Simulation summary

| Crystal | Space group | System | Theory | Remark | Result | experiment |
|---|---|---|---|---|---|---|
| antiperovskite Co4N | - | - | r2SCAN | - | D(E) averaged from about 0.4 eV below to about 0.4 eV above EF 0.869 states/eV per atom; spin polarization P close to the Fermi level -78.50 %; highest spin magnetic moment among all atomic sites 2.099 μ_B | Co4N (Pm-3m): ordered moment 1.43 μB (film, for Co, 300 K, XMCD) |
| fcc Cu | - | substitutional Co, dopant: Co, 12.5% | PBEsol | - | D(E) averaged from about 0.4 eV below to about 0.4 eV above EF 0.732 states/eV per atom; spin polarization P close to the Fermi level -49.92 %; total magnetic moment per cell 0.925 μ_B; highest spin magnetic moment among all atomic sites 0.987 μ_B | - |
| PdAgS4 | P2/c | - | TASK | - | D(E) averaged from about 0.4 eV below to about 0.4 eV above EF 0.499 states/eV per atom | - |
| SnHfS2 | R-3m, no. 166 | neutral vacant Hf site, 36-atom simulation cell | HSE12s | - | D(E) averaged from about 0.4 eV below to about 0.4 eV above EF 0.298 states/eV per atom | - |
| Sc4CP2 | Pbam | - | PBEsol | - | D(E) averaged from about 0.4 eV below to about 0.4 eV above EF 0.628 states/eV per atom | - |
| TaB2 | P-3m1, no. 164 | Al at the Ta position, 1 of 18 replaced | optB88-vdW | - | D(E) averaged from about 0.4 eV below to about 0.4 eV above EF 0.317 states/eV per atom | - |
| MoNa2Cl6 | P-31m, no. 162 | - | r2SCAN | - | D(E) averaged from about 0.4 eV below to about 0.4 eV above EF 0.275 states/eV per atom; spin polarization P close to the Fermi level 99.98 %; highest spin magnetic moment among all atomic sites 1.707 μ_B | - |
| Ni2PtMn2Pd2 | Amm2, no. 38 | - | PBEsol | not the ground state | D(E) averaged from about 0.4 eV below to about 0.4 eV above EF 1.129 states/eV per atom; spin polarization P close to the Fermi level -15.27 %; highest spin magnetic moment among all atomic sites 3.792 μ_B; mixing energy relative to Pd2Pt3Ni2 and Pd2Mn3Ni2 in the I4mm structure -98.04 meV per atom | - |
| In3WTi4 | P4/mmm, no. 123 | neutral vacant In site (13-fold site), 32-atom simulation cell | PBEsol | - | D(E) averaged from about 0.4 eV below to about 0.4 eV above EF 0.815 states/eV per atom | - |
| Ga2CoIr | Fm-3m, no. 225 | - | r2SCAN | - | D(E) averaged from about 0.4 eV below to about 0.4 eV above EF 0.394 states/eV per atom; spin polarization P close to the Fermi level 12.42 %; highest spin magnetic moment among all atomic sites 1.135 μ_B | - |
| Hf2TaIr | P4/mmm | neutral Ir vacancy, 32-atom cell | HSE06 | - | D(E) averaged from about 0.4 eV below to about 0.4 eV above EF 0.687 states/eV per atom | - |
| CoCu6Al3 | P3m1 | - | LDA+SOC | - | D(E) averaged from about 0.4 eV below to about 0.4 eV above EF 0.476 states/eV per atom; highest spin magnetic moment among all atomic sites 0.800 μ_B; maximum absolute site-resolved orbital moment m_orb 0.071 μ_B | - |